DFT results

monoclinic ZnRh2Y2(100) surface (C2/c), film thickness 19.1 Å by hybrid DFT (HSE06) => theoretical VBM–CBM gap 0.0 eV
MnP-type iron monoarsenide by hybrid DFT (HSE06) (remark: not the ground state) => theoretical VBM–CBM gap 0.0 eV [experimental value: band gap = 0 eV (metallic, no gap)]
tetragonal Zn2Rh2Y(100) surface (P4/mbm), film thickness 10.8 Å by DFT-LDA => theoretical VBM–CBM gap 0.0 eV
hexagonal ZnCuBa2(10-10) surface (P6_3/mmc), film thickness 11.5 Å by hybrid DFT (HSE06) => theoretical VBM–CBM gap 0.0 eV
cubic MoW2Nb(110) surface (Fm-3m), film thickness 4.5 Å by HSEsol+SOC => theoretical VBM–CBM gap 0.0 eV
monoclinic Ni3Te2Se4(110) surface (C2/m), film thickness 14.4 Å by HSEsol => theoretical VBM–CBM gap 0.0 eV
orthorhombic Al8Rh2Fe(001) surface (Immm), film thickness 5.3 Å by hybrid DFT (HSE06) (remark: not the ground state) => theoretical VBM–CBM gap 0.0 eV
monoclinic AlCu2Co(010) surface (C2/m), film thickness 4.0 Å by hybrid DFT (HSE06) => theoretical VBM–CBM gap 0.0 eV
Ca2Pd2Ag (Immm), (100) surface, 4.5 Å film by HSE12s+SOC => theoretical VBM–CBM gap 0.0 eV
monoclinic ScLiI4 (C2/m), two-dimensional crystal, 2 layers thick by DFT-LDA => theoretical VBM–CBM gap 1.4 eV
hexagonal AlCuZr (P-6m2) by DFT (PBEsol) => theoretical VBM–CBM gap 0.0 eV
orthorhombic Bi2CaO4 (Fdd2) by BEEF-vdW => theoretical VBM–CBM gap 1.5 eV
hexagonal CrBa3N3 (P6_3/m) by DFT (r2SCAN) => theoretical VBM–CBM gap 0.0 eV
Pt3Ni (Pmmm), (110) surface, 4.4 Å film by EV93 => theoretical VBM–CBM gap 0.0 eV
rhombohedral HgNa2K2As2(11-20) surface (R-3m), film thickness 5.3 Å by DFT (r2SCAN) => theoretical VBM–CBM gap 1.1 eV
trigonal InZn2Sb2 (P-3m1) by hybrid DFT (HSE06) => theoretical VBM–CBM gap 0.0 eV